DFT results

Mg$_{2}$AlNbO$_{6}$ (Fm-3m) by PBEsol → average volume per atom 10.8 A^3/atom
LiScPb$_{2}$O$_{6}$ (R3) by r2SCAN → average volume per atom 12.6 A^3/atom
C$_{20}$H$_{12}$N$_{4}$S$_{4}$ (C2/c) by PET-MAD-S 1.6+D3(BJ) (machine-learned potential) → average volume per atom 11.2 A^3/atom; vs measured: volume = 11.37 Å³/atom (293 K, diffraction)
Rb$_{2}$CuCl$_{3}$ (I4/mmm) by HSE06 → average volume per atom 31.6 A^3/atom
Zn$_{2}$SSe (Cm) by PBEsol → average volume per atom 20.8 A^3/atom
Na$_{2}$CaGe (Fm-3m) by OFR2 → average volume per atom 23.0 A^3/atom
V$_{6}$CrRu (Cmmm), under 20 GPa by PBEsol → average volume per atom 11.7 A^3/atom
Sr$_{2}$TaNO$_{3}$ (Immm) by r2SCAN → average volume per atom 14.8 A^3/atom
Cd$_{3}$Hg$_{5}$O$_{8}$ (P1) by r²SCAN+D3(BJ) → average volume per atom 14.6 A^3/atom
HgBe$_{7}$S$_{5}$Se$_{3}$ (P3m1) by SevenNet-0 (machine-learned potential) → average volume per atom 16.8 A^3/atom
Hg$_{2}$CdSeTe$_{2}$ (P3m1) by LDA → average volume per atom 30.7 A^3/atom
Sr2SbTaO6 (R-3), at 6 GPa by PET-OMAD-S (machine-learned potential) → average volume per atom 13.6 A^3/atom
MgV$_{2}$P$_{2}$O$_{10}$ (C2/m), -1% axial strain in the [010] direction by PET-OMat-S (machine-learned potential) → average volume per atom 12.1 A^3/atom
Cs$_{2}$RbLaF$_{6}$ (Fm-3m) by PET-MAD-S 1.6 (machine-learned potential) → average volume per atom 24.3 A^3/atom
NaHg (Pmma), 4 GPa, relaxed from Cmcm by r2SCAN → average volume per atom 21.7 A^3/atom; vs measured: NaHg (Cmcm) at ambient pressure: volume = 25.26 Å³/atom (diffraction)
AlScPt$_{2}$Ga$_{2}$ (P-3m1) by PET-MAD-S 1.6 (machine-learned potential) → average volume per atom 16.2 A^3/atom
C3H7PO2 (P-1) by r²SCAN+D3(BJ) → average volume per atom 10.2 A^3/atom
GdAgS2 (R-3m) by PBEsol → average volume per atom 20.5 A^3/atom; vs measured: GdAgS2 (P21): volume = 22.65 Å³/atom (diffraction)
Pt$_{2}$Cu$_{3}$Au$_{3}$ (Pm), Pm-ordered, unlike-pair fraction 43% by PBEsol → average volume per atom 14.7 A^3/atom
Cd$_{4}$ZnSeTe$_{4}$ (I-4m2) by r2SCAN → average volume per atom 32.5 A^3/atom
9R-zinc sulfide by TM (remark: doubtful: the cell isn't fully relaxed) → average volume per atom 19.4 A^3/atom; vs measured: ZnS (16-layer polytype, P63mc): volume = 19.78 Å³/atom (diffraction)
Mg$_{4}$CuO$_{5}$ (Immm) by MACE-MPA-0 (machine-learned potential) → average volume per atom 9.7 A^3/atom
K$_{4}$F$_{3}$Br (Pmmm) by PBEsol → average volume per atom 23.3 A^3/atom
BaCaPd2Si2 (P4mm) by PBEsol → average volume per atom 22.6 A^3/atom
Cd$_{5}$S$_{4}$Se (R3m), ε$_{biax}$ = +0.5% in the (0001) plane by PBEsol → average volume per atom 25.6 A^3/atom
C6H18B3Cl6N3Si3 (R3c) by SevenNet-0+D3(BJ) (machine-learned potential) → average volume per atom 12.0 A^3/atom; vs measured: volume = 13.68 Å³/atom (diffraction)
Pb$_{5}$SnZnSe$_{7}$ (R3m), +2% axial strain in the [0001] direction by BEEF-vdW → average volume per atom 30.0 A^3/atom
Mg4Ta2Ni3Pd3 (P4/mmm) by HSE06 → average volume per atom 14.8 A^3/atom
BaCdZnBi$_{2}$ (Cmc2$_{1}$) by r2SCAN → average volume per atom 32.0 A^3/atom
Pd$_{7}$Cd (Fm-3m) by r2SCAN → average volume per atom 15.4 A^3/atom
Ba4CoNi3Ga8 (Cm) by r2SCAN → average volume per atom 21.9 A^3/atom
Ge$_{4}$Sn$_{2}$S$_{3}$Te$_{3}$ (P3m1) by r2SCAN → average volume per atom 26.0 A^3/atom